Computed values

Within GGA-PBEsol, Cs$_4$C$_{29}$ (space group #10) is found to have a ρ$_{calc}$ of 3.21 g/cm³ and a D(E$_F$) of 0.23 per eV per atom. Within r2SCAN+D4, BiCdTe (space group #166) is found to have an enthalpy of formation of -0.27 eV per atom. Within r2SCAN, of the electrons alone, at long wavelengths, CaSiN2 (space group Pbca) is found to have a refractive index of 2.151 and a double refraction of 0.016. BaPtBr6 (space group F-43m) was studied in r2SCAN+rVV10, where its ρ$_{calc}$ equals 5.25 g/cm³, its signed distance to the hull of all other phases (positive above) equals 41 meV/atom and its cohesive energy (E$_{coh}$) equals 3.31 eV per atom. MgMnB4 (space group Pbam) was studied in a learned potential, quasi-harmonic to first order, on a structure that the potential relaxed and DFT didn't, where its average linear thermal expansion coefficient at 300 K (machine-learning potential) equals 8.2 10⁻⁶/K, its mean α$_L$ (ML potential, 300–1000 K) equals 10.8 10⁻⁶/K, its average Grüneisen parameter at 300 K from a machine-learning potential equals 1.40, its MLIP-predicted isochoric thermal pressure coefficient at 300 K equals 4.18 MPa/K, its lattice thermal expansion coefficient (1/a)(da/dT) at 300 K with an ML potential equals 6.4 10⁻⁶/K and its linear thermal expansivity parallel to b at T = 300 K (machine-learned force field) equals 7.5 10⁻⁶/K. RbNaZnTe2 (space group C2/m) was studied in r2SCAN meta-GGA, where its electronic part of the relative permittivity (ε$_{el}$) equals 4.28. MgWO$_4$ (space group #5) was studied in HSE06 hybrid DFT, where its calculated band gap equals 4.38 eV. As measured, MgWO4 (wolframite, monoclinic, P2/c) has a band gap of 4.06 eV. Nd4Ti3O12 (space group R-3) was studied in PBEsol, of the electrons alone, at long wavelengths, where its refractive index equals 2.456 and its double refraction equals 0.173. Within linear response in r2SCAN, Rh4InAs3 (space group Imm2) is found to have an electron-phonon coupling constant of 0.32. RbBiS$_2$ (space group #15) was studied in r2SCAN meta-GGA, where its net spin moment equals 0.00 Bohr magnetons per atom. Hg$_2$MoO$_4$·H$_2$O (space group #15) was studied in r2SCAN+rVV10, where its net spin moment equals 0.00 Bohr magnetons per atom. Within r2SCAN meta-GGA, HfH (space group #164) is found to have a calculated band gap of 0.00 eV. Hg$_2$AlPSe$_2$ (space group #44) was studied in r2SCAN with spin-orbit coupling, where its CBM Rashba splitting parameter calculated with r²SCAN equals 0.46 eV Å, its r²SCAN single-axis weight of the spin polarisation at the bottom of the conduction band equals 94 %, its overall single-axis fraction of the CBM spin texture (r2SCAN) equals 94 % and its ΔE$_{valley}$ (VBM, r2SCAN) equals 0.000 meV. Within r2SCAN meta-GGA, K$_2$MgZrO$_4$ (space group #12) is found to have a volume per atom of 13.7 A^3/atom. Within r2SCAN+rVV10, SrHgCl (space group #129) is found to have a minimum plasma frequency over polarization directions of 1.00 eV, a fraction of incident solar radiation absorbed by a flat surface of 52 %, a localized surface plasmon resonance quality factor −ε$_1$/ε$_2$ at 633 nm of 0.00 and a power reflection coefficient at 633 nm of 40 %. CaY$_2$PPo$_2$ (space group #164) was studied in GGA-PBEsol, where its intrinsic resistivity at 300 K equals 35.4 uOhm cm. Within r2SCAN meta-GGA, Y$_2$CCl (space group #166) is found to have a r2SCAN resistivity of a square wire of width 8 nm at 300 K of 40.8 uOhm cm. Within r2SCAN+rVV10, HgCdSe2 (space group P-4m2) is found to have a volume per atom of 28.7 A^3/atom. Within r2SCANh, Nd2TiO2Se3 (space group C2221) (remark: 4f levels left out) is found to have a calculated band gap of 1.17 eV. GaSn$_7$ (space group #215) was studied in PBEsol, Reuss's bound at 300 K, where its PBEsol Reuss bulk modulus K$_R$ at 300 K equals 41.1 GPa. Within r2SCAN, of the electrons alone, at long wavelengths, LiZnPS$_4$ (space group #82) is found to have a double refraction of 0.018. Y$_2$O$_2$S (space group #194) was studied in r2SCAN meta-GGA, where its ρ$_{calc}$ equals 4.86 g/cm³, its signed distance to the hull of all other phases (positive above) equals 12 meV/atom and its cohesive energy (E$_{coh}$) equals 6.88 eV per atom. Measurements on Y2O2S (hexagonal, P-3m1) find a density of 4.9 g/cm³. Within r2SCAN, for the best-conducting or the mean polarisation, Cs2AuSn2 (space group Cmcm) is found to have an energy of the lowest-lying plasmon mode for the most conducting or the mean polarization of 6.98 eV. Bi2CdS4 (space group Fd-3m) was studied in GGA-PBE, where its m*$_{DOS}$,h equals 4.491 mₑ and its energy separation to the next band at the valence band maximum equals 0.00 eV. Within HSE06 with spin-orbit coupling, Ca$_2$PbCl$_6$ (space group #162) is found to have an energy gap E$_g$ from the HSE06 hybrid functional with spin–orbit interaction of 4.57 eV, a valence-band-edge spin splitting calculated with HSE06 of 0.000 meV, a Rashba parameter at the valence band maximum (HSE06) of 0.00 eV Å, a HSE06 spin splitting at the conduction band minimum of 0.000 meV, a Rashba spin-orbit coupling parameter at the bottom of the conduction band in HSE06 of 0.00 eV Å and a valence-band-edge valley splitting calculated with HSE06 of 0.000 meV. Within r2SCAN+rVV10, MnGeTe$_2$ (space group #123) is found to have a net spin moment of 0.00 Bohr magnetons per atom. LiSbS2 (space group P4/mmm) was studied in HSE06 hybrid DFT, where its ρ$_{calc}$ equals 4.07 g/cm³. Within r2SCAN meta-GGA, La$_2$YIn (space group #123) is found to have a net spin moment of 0.00 Bohr magnetons per atom. PbNbSe$_2$ (space group #194) was studied in r2SCAN meta-GGA, where its ħω_p (r²SCAN) equals 4.22 eV, its r2SCAN resistivity of a square wire of width 8 nm at 300 K equals 48.5 uOhm cm, its phonon-limited resistivity at 77 K from the Ziman formula (r2SCAN) equals 9.38 uOhm cm, its r2SCAN phonon-limited TCR at 300 K equals 0.35 % per K, its electron transport lifetime τ$_{tr}$ at 300 K (Drude model, r2SCAN) equals 6.0 fs and its resistivity anisotropy ρ$_{max}$/ρ$_{min}$ (r2SCAN) equals 2.77. Ti$_2$Ni$_2$B$_3$C$_2$ (space group #139) was studied in GGA-PBE, where its net spin moment equals 0.00 Bohr magnetons per atom. Se$_5$S (space group #13) was studied in HSE06 hybrid DFT, where its calculated minimum direct band gap equals 1.25 eV. Within r2SCAN+rVV10, NaHfSe$_2$ (space group #194) is found to have a calculated band gap of 0.00 eV.